DFT results

With r2SCAN+D3(BJ), we obtain for Ga2SeS in P3m1, trigonal (+1.5% strain applied along the [1-100] axis) (remark: without LO-TO splitting) a highest optical phonon frequency at Γ of 340 cm⁻¹. In the lab, unstrained GaSe0.5S0.5 (alloy, layered hexagonal, P63/mmc) shows a highest zone-centre phonon of 340 cm⁻¹ (Raman spectroscopy).
Calculations on Zn4S2SeTe in Pm, monoclinic (+0.8% strain applied along the [100] axis) with DFT-r2SCAN (remark: without LO-TO splitting) yield a highest optical phonon frequency at Γ of 307 cm⁻¹.